Simulation summary

monoclinic Li₂CrOBr₅ (Cm) was studied in r2SCAN+rVV10, where its net moment equals 0.1 μB per atom.
orthorhombic BaAlGaPo₄ (I222) was studied in MS0 (remark: doubtful: it includes the strain energy of another functional's geometry), where its energy of mixing from BaAl2Po4 and BaGa2Po4 in the I422 structure equals 0.966 meV/atom.
tetragonal CuMn₂InS₄ (I4̄2m) (in the CuMn₂InSe₄ lattice) was studied in B3LYP, where its lowest optical phonon at the zone centre (negative if imaginary) equals 12.97 cm⁻¹.
rhombohedral ordered Ge₀.₅Si₀.₅C (R3m) (at 5 gigapascals) was studied in HSE06, where its calculated smallest direct gap equals 2.953 eV.
monoclinic In₂Te (C2/m) (-3% biaxial strain parallel to (001)) was studied in PBEsol (remark: without LO-TO splitting), where its top optical phonon equals 134 cm⁻¹.
tetragonal CsKHgSe₂ (I4̄m2) was studied in PET-OMat-S+D3(BJ) (machine-learned potential), where its volume equals 34 Å³ per atom.
Within BEEF-vdW, tetragonal ordered In₀.₄Ga₀.₆N (I4̄m2) is found to have a mean electron mass of 0.05 electron masses.
Ba2Ca2P2O (I4/mmm) was studied in PBEsol, where its density equals 4.115 g/cm³, its mean distance to the nearest neighbour equals 2.671 Å, its lattice constant a equals 4.597 Å, its lattice constant c equals 16.53 Å and its mean distance from the Ca site to its 2 nearest neighbours equals 2.299 Å.
Within PBEsol, tetragonal Al₂BP₂As (I4̄m2) is found to have a volume of 18 Å³ per atom.
Within CHGNet 0.3.0 (machine-learned potential), Hf3CO2 (Immm) (+2% biaxial strain in the (001) plane) is found to have an energy relative to the unstrained cell of 7.507 meV/atom and a mean in-plane stress, positive in tension of 5.063 GPa.
hexagonal HfTi₂ (P6/mmm) was studied in vdW-DF3-opt2, where its density of states within about 0.2 eV of the Fermi level equals 0.904 states/eV per atom and its mean Fermi velocity equals 2.677 10⁵ m/s.
Within r2SCAN, monoclinic Ca₄Si₂Se₇S (Pm) (-0.8% biaxial strain parallel to (100)) is found to have a lattice constant a of 6.221 Å, a lattice constant b of 9.836 Å, a lattice constant c of 6.187 Å, a density of 3.749 g/cm³, a mean distance to the nearest neighbour of 2.412 Å and a shortest distance from Se to its first shell of neighbours of 2.262 Å.
Y4AgAl3 (Pmmm) was studied in PBEsol, where its elastic Debye temperature equals 310.0 K.
Within optB88-vdW, orthorhombic Ca₂La₂Zn (Cmcm) is found to have a calculated band gap of 0.0 eV.
trigonal LaAgZnAs₂ (P3m1) was studied in HSE06, where its calculated smallest direct gap equals 0.809 eV.
In experiments on YSF (P63/mmc), the volume is 19.75 Å³/atom (diffraction). hexagonal YSF (P6₃mc) was studied in SCAN+rVV10, where its volume equals 19 Å³ per atom.
Experimentally, unstrained NbS2 (3-layer polytype, R3m) has a highest zone-centre phonon of 450 cm⁻¹ (Raman spectroscopy). Within rVV10, 2H-NbS₂ (-2.4% biaxial strain parallel to (0001)) (remark: without LO-TO splitting) is found to have a top optical phonon of 407 cm⁻¹.
Within PBEsol+SOC, TiTe (Pnma) is found to have a density of states within about 0.4 eV of the Fermi level of 0.738 states/eV per atom.
Within HSE06, Hf4Zr (I4/m) is found to have a bulk modulus of 99 GPa.
tetragonal Ti₃HfCN₃ (P4mm) was studied in r2SCAN, where its resistivity from phonons at 300 K (in the basal plane) equals 27.26 μΩ cm, its resistivity from phonons at 300 K (along c) equals 95.87 μΩ cm, its electron-phonon coupling constant λ equals 0.821 and its electrons' mean free path at 300 K equals 2.973 nm.
rhombohedral Ba₂LaRuO₆ (R3̄) (uniaxial strain ∥ [0001]: -1%) was studied in PBEsol+DMFT (remark: not the ground state), where its largest lasting moment of a d shell in the paramagnet equals 2.384 μB and its largest instantaneous moment of a d shell equals 2.697 μB.
cubic Ca₃InO (Pm3̄m) (at 6 gigapascals) was studied in MACE-MPA-0 (machine-learned potential), where its volume equals 21 Å³ per atom.
tetragonal AgAu₅Cd₂ (I4/mmm) (in the AgAu₅In₂ lattice) was studied in r2SCAN, where its mean distance to the nearest neighbour equals 2.921 Å and its mean distance from the Cd site to its 12 nearest neighbours equals 2.970 Å.
Within PBEsol, HgGeS (P3m1) (remark: without LO-TO splitting) is found to have a top optical phonon of 257 cm⁻¹.